DFT results

Experiment gives SnF4 (I4/mmm) at ambient pressure a volume of 13.01 Å³/atom (diffraction). Within r2SCAN+D3(BJ), SnF<sub>4</sub> (C2/c, monoclinic) (under 4 GPa) is found to have an average volume per atom of 10.7 Å^3/atom.
InGa<sub>3</sub>Al<sub>4</sub>N<sub>2</sub>P<sub>6</sub> (Cm, monoclinic) was studied in optB88-vdW, where its computed band gap E<sub>g</sub> equals 0.00 eV.
Ag2CuIn2 (C2/m) was studied in PET-OMat-S (machine-learned potential), where its average volume per atom equals 18.9 Å^3/atom.
BaAg2SiTeS2Se (P1) was studied in DFT-PBEsol, where its computed band gap E<sub>g</sub> equals 0.58 eV.
C16H11ClO (P1) (-0.5% biaxial strain in the (001) plane) was studied in HSE06+D3(BJ) (remark: doubtful), where its effective mass of electrons equals 5.56 m_e.
Within PET-OMat-S (machine-learned potential), Nb<sub>4</sub>RuAlC<sub>2</sub> (P-6m2, hexagonal) is found to have a bulk modulus B of 195 GPa.
Within DFT-PBEsol, LuCo2Ni (P4/mmm) is found to have a N(E) within ~0.2 eV of E<sub>F</sub> of 1.150 states/eV per atom, a mean Fermi velocity ⟨v<sub>F</sub>⟩ of 2.267 10⁵ m/s, an electron spin polarization in an energy window around E<sub>F</sub> of -84.63 % and a maximum local spin moment of 1.271 μB.
Nb<sub>3</sub>W<sub>4</sub>Mo (P4/mmm, tetragonal) was studied in DFT-PBEsol, where its average volume per atom equals 16.2 Å^3/atom.
BaYPdNiO<sub>5</sub> (P4mm, tetragonal) was studied in vdW-DF, where its N(E) within ~0.2 eV of E<sub>F</sub> equals 0.288 states/eV per atom.
Within hybrid DFT (HSE06), MnGe2SSe2 (Imm2) is found to have a net magnetization of 0.83 Bohr magnetons per atom.
Within r2SCAN+D3(BJ), MgCu<sub>2</sub>F<sub>12</sub> (P-4m2, tetragonal) (under 2 GPa) is found to have a computed direct band gap of 0.430 eV.
Within rSCAN, N (P42/mnm) is found to have an effective mass of electrons of 1.21 m_e.
sudovikovite (PtSe<sub>2</sub>) ((0001) biaxial strain, ε = +0.75%) was studied in r2SCAN+D3(BJ) (remark: without LO-TO splitting), where its ω<sub>max</sub>(Γ) equals 226 cm-1.
InGaS<sub>3</sub> (R3m, rhombohedral) was studied in HSE06+D3, where its lattice parameter a equals 3.652 Å, its lattice parameter c equals 26.86 Å, its mass density equals 4.506 g/cm3 and its average nearest-neighbor distance equals 2.471 Å.
In experiments on ZrO2 (monoclinic, P21/c), the smallest direct gap is 5.3 eV (electron energy loss spectroscopy). ZrO<sub>2</sub> (Pnma, orthorhombic) was studied in AM05, where its computed direct band gap equals 4.273 eV.
Na<sub>6</sub>AsPS<sub>8</sub> (Pm, monoclinic) (uniaxial strain ε = +1% along [001]) was studied in SG4, where its average volume per atom equals 26.5 Å^3/atom.
Within vdW-DF-cx, Pt<sub>6</sub>InGe (Fmmm, orthorhombic) (remark: doubtful: it includes the strain energy of another functional's geometry) is found to have a formation energy from the elements of -0.16 eV atom⁻¹.
Experiment gives In3PAs2 (alloy, F-43m) a band gap of 0.7 eV (0 K, transmission edge and photoluminescence). Within WC, In<sub>3</sub>PAs<sub>2</sub> (I-4m2, tetragonal) is found to have a computed band gap E<sub>g</sub> of 0.00 eV.
Within DFT (r2SCAN), a 2D form of WReSeS<sub>3</sub> (uniaxially strained by +1% along a shortest lattice vector) is found to have a lattice parameter a of 3.214 Å, a unit-cell parameter b of 5.613 Å, an average nearest-neighbor distance of 2.408 Å, a geometric thickness (center to center of the outermost atoms) of 3.247 Å, a minimum first-shell coordination distance d<sub>min</sub> of Re of 2.364 Å and a longest Re–neighbour distance in the first coordination sphere of 2.539 Å.
Cs<sub>4</sub>Ag<sub>2</sub>AsSb (Amm2, orthorhombic) was studied in DFT (r2SCAN) (remark: doubtful), where its effective mass of electrons equals 0.42 m_e.
CoAgCu<sub>2</sub>Al<sub>6</sub> (P3m1, trigonal) was studied in DFT-PBEsol (remark: without LO-TO splitting), where its ω<sub>max</sub>(Γ) equals 370 cm-1.
Within hybrid DFT (HSE06), LaCmBr<sub>3</sub>Cl<sub>3</sub> (P-6, hexagonal) (uniaxial strain ε = +3% along [11-20]) is found to have a maximum local spin moment of 6.788 μB.
CaMgTi<sub>4</sub>O<sub>10</sub> (Amm2, orthorhombic) (uniaxial strain ε = +1% along [001]) was studied in hybrid DFT (HSE06), where its computed band gap E<sub>g</sub> equals 4.65 eV.
Within HISS+SOC, Mg3NbAu4 (P4/mmm) (+2% biaxial strain in the (001) plane) (remark: doubtful: the k-mesh, or the interpolation on it, may be too coarse) is found to have a N(E) within ~0.2 eV of E<sub>F</sub> of 0.327 states/eV per atom.